At the DFT-r2SCAN level, PbTi$_3$C$_2$ in No. 194 shows a volume of 13.7 Å³/atom.
According to PBE0, Hf$_2$GeO$_6$ in No. 15 has a volume of 10.8 Å³/atom.
According to DFT-HSE06, ZnO in No. 148 has a volume of 13.6 Å³/atom. Experimentally, ZnO (P63mc) has a volume of 11.90 Å³/atom (293 K, diffraction).
At the r²SCAN+rVV10 level, Mg2Sc2Te5 in P63/mmc shows a volume of 28.3 Å³/atom.
According to r²SCAN+rVV10, Sc$_5$Te$_4$Se$_4$ in No. 13 has a volume of 27.2 Å³/atom.
According to r²SCAN+rVV10, AlBeMgAgTe$_4$ in No. 156 has a volume of 27.6 Å³/atom.
According to DFT-r2SCAN, Ba2Sc2(B2O5)(BO3)2 in P21/c has a volume of 12.3 Å³/atom. Experiment gives Ba2Sc2(B2O5)(BO3)2 (C2/c) a volume of 12.30 Å³/atom (diffraction).
According to DFT-r2SCAN, Ga$_6$Cu$_6$Hf in No. 71 has a volume of 13.8 Å³/atom.
According to DFT-r2SCAN, CuBiOS in No. 129 has a volume of 16.1 Å³/atom.
At the DFT-r2SCAN level, Ac$_2$AsSe in No. 227 shows a volume of 32.5 Å³/atom.
According to DFT-r2SCAN, Si39C41 in P-4 has a volume of 10.2 Å³/atom.
According to DFT-r2SCAN, Ti$_3$CsO$_6$ in No. 71 has a volume of 14.8 Å³/atom.
According to r²SCAN+U, Co3O4(OH)2 in Pnma has a volume of 7.7 Å³/atom.
At the DFT-r2SCAN level, IrCoSc$_2$Si$_2$ in No. 26 shows a volume of 15.3 Å³/atom.
At the r²SCAN+D4 level, Sb$_8$Te$_3$ in No. 166 shows a volume of 31.8 Å³/atom.
According to DFT-r2SCAN, Si in No. 164 has a volume of 21.5 Å³/atom. Experiment gives it a volume of 23.58 Å³/atom (diffraction).
At the DFT-r2SCAN level, PbO in No. 215 shows a volume of 21.8 Å³/atom. As measured, PbO (P4/nmm) has a volume of 19.63 Å³/atom (78 K, diffraction).
At the DFT-r2SCAN level, ThZrO4 in C2/c shows a volume of 13.6 Å³/atom.
At the DFT-HSE06 level, SnZn$_{16}$Cd$_8$Mg$_7$Te$_{32}$ in No. 111 shows a volume of 32.0 Å³/atom.
At the r²SCAN+rVV10 level, ScNbBi2 in P-3m1 shows a volume of 25.7 Å³/atom.
According to DFT-r2SCAN, NiWP$_2$ in No. 194 has a volume of 13.4 Å³/atom.
According to DFT-r2SCAN, AlFeCo$_2$ in No. 225 has a volume of 11.3 Å³/atom.
According to DFT-r2SCAN, Ga$_6$Ca$_5$O$_{14}$ in No. 8 has a volume of 13.6 Å³/atom.
According to r²SCAN+U, MoMgLa$_2$O$_6$ in No. 14 has a volume of 12.7 Å³/atom.
According to DFT-r2SCAN, Sc$_5$Ca$_2$O$_9$ in No. 12 has a volume of 11.8 Å³/atom.
At the DFT-r2SCAN level, Li2Sr3GeSe2 in P-3m1 shows a volume of 26.4 Å³/atom.
According to r²SCAN+rVV10, CuF$_2$ in No. 58 has a volume of 11.7 Å³/atom. Experimentally, CuF2 (P21/c) has a volume of 11.57 Å³/atom (diffraction).
At the DFT-r2SCAN level, MgZn4S5 in Pmn21 shows a volume of 19.5 Å³/atom.
At the DFT-r2SCAN level, BeBaSiO$_2$F$_4$ in No. 4 shows a volume of 14.2 Å³/atom.
According to DFT-r2SCAN, MoMgN$_2$ in No. 194 has a volume of 9.8 Å³/atom. Experiment gives MoMgN2 (P63/mmc) a volume of 9.68 Å³/atom (298 K, diffraction).
According to DFT-r2SCAN, Bi5Ru2O12 in C2/m has a volume of 14.4 Å³/atom.
At the DFT-r2SCAN level, GdBi$_{15}$O$_{40}$S$_8$ in No. 1 shows a volume of 14.2 Å³/atom.